DFT results

formula	space group	case	functional	remark	result	measured
Heusler AgAuZn2	-	fixed AuCuZn2 cell	DFT-PBE	-	electronic DOS in a window of about ±0.2 eV centered on the Fermi energy 0.228 states/eV per atom; mean magnitude of the group velocity on the Fermi surface 14.54 10⁵ m/s	-
intermetallic PtCuAl	Fmmm	-	MACE-MPA-0 (machine-learned potential)	-	atomic volume 16 Å³/atom	-
Sr2FeNiO5	Fmm2	-	PBE+U	-	E_form -2.2 eV atom⁻¹	-
CsAuSe	Cmcm	+2.25% biaxial strain in the (001) plane, other dimensions held	MACE-MPA-0 (machine-learned potential)	without LO-TO splitting	highest Γ-point phonon frequency 223 1/cm	-
CSiTi2	R-3m	biaxially strained by +1.6% in the (0001) plane	DFT-PBE	-	electronic DOS in a window of about ±0.2 eV centered on the Fermi energy 0.479 states/eV per atom; mean magnitude of the group velocity on the Fermi surface 4.054 10⁵ m/s	-
intermetallic RhCuAl	Imma	under 12 GPa pressure	DFT-PBEsol	-	calculated energy gap 0.0 eV	-
B20 MnSi	-	-	rSCAN	-	net magnetic moment μ 1.0 μ_B/atom	net moment = 0.2 μB/atom (at 5 K, from the saturated magnetisation, on a single crystal)
cubic LaAlO3	Pm-3m	-	DFT-PBE	-	density 6.418 g/cm³; mean nearest-neighbour distance 2.063 Å; lattice parameter along the a axis 3.811 Å; average distance from the La site to its 12 nearest neighbors 2.695 Å	a = 3.791 Å (cubic perovskite); LaAlO3 (rhombohedral perovskite, R-3c): density = 6.51 g/cm³
CdSe	P3221	on the lattice of HgSe	DFT-HSE06	-	calculated direct band gap 0.991 eV	unstrained CdSe (hexagonal, P63mc): band gap = 1.7 eV
nickel germanide Ni2Ge	P63/mmc	under 4.5 GPa pressure	DFT-PBEsol	-	electronic DOS in a window of about ±0.2 eV centered on the Fermi energy 0.592 states/eV per atom	-
sphalerite (SZn)	-	-	MACE-MPA-0 (machine-learned potential)	-	bulk modulus B0 71 GPa	bulk modulus = 77.1 GPa (sphalerite, 298 K, adiabatic, from single-crystal constants)
barium lanthanum copper oxide BaLaCu2O6	P4/mmm	-	DFT-r2SCAN	-	atomic volume 12 Å³/atom	-
yttrium gallium nitride Y3GaN4	P3m1	-	DFT (LDA)	doubtful: it includes the strain energy of another functional's geometry	E_form -1.7 eV atom⁻¹	-
Re2MoO9	P4/mmm	-3% uniaxial strain along [110], other dimensions held	DFT-PBE	-	electronic DOS in a window of about ±0.4 eV centered on the Fermi energy 0.167 states/eV per atom; uniaxial stress σ (positive in tension) -12.55 GPa	-
CdMgSSe	R3m	-	DFT-PBE	-	hole effective mass (harmonic mean over directions) 0.415 m0	-
platinum palladium ruthenium silicide Pt2Pd3RuSi3	Pm	-1.5% [100] uniaxial strain	PET-OMat-S (machine-learned potential)	-	atomic volume 15 Å³/atom	-
CuNi2O8P2	P21/c	-	PBE+U	-	highest spin magnetic moment among all atomic sites 1.800 Bohr magnetons	-
orthorhombic F2Pb	-	-	DFT-PBE	-	atomic volume 17 Å³/atom	volume = 16.01 Å³/atom (diffraction)
cadmium zinc selenide Cd2ZnSe3	Imm2	-	DFT-PBE	-	E_form -0.6 eV atom⁻¹	-
iridium gold germanide IrAuGe2	Pmn21	-	PET-OMat-S (machine-learned potential)	-	softest optical mode frequency at q = 0 (negative if unstable) 28.71 1/cm	-
cubic Br3PbRb	Pm-3m	-	PET-OMat-S (machine-learned potential)	-	bulk modulus B0 18 GPa	-
Ba4InScSe10Y2	Cm	-	DFT-r2SCAN	-	E_form -2.1 eV atom⁻¹	-
O6Si2Ti	C222	(001) biaxial strain, ε∥ = +1.5%, ε⊥ = 0	DFT-r2SCAN	-	hole effective mass (harmonic mean over directions) 2.222 m0; energy relative to the unstrained structure 4.681 meV/atom; half-trace of the in-plane stress tensor (compression negative) 3.550 GPa	-
niobium osmium oxide NbOsO4	Cmmm	-	MACE-MPA-0 (machine-learned potential)	-	Hill shear modulus 40.79 GPa; VRH-averaged elastic modulus E 115.1 GPa; Poisson's ratio (Hill) 0.411; isotropic aggregate VP 5.712 km/s; transverse wave speed cT in a polycrystalline solid 2.223 km/s; elastic-constant Debye temperature TD 331.1 K	-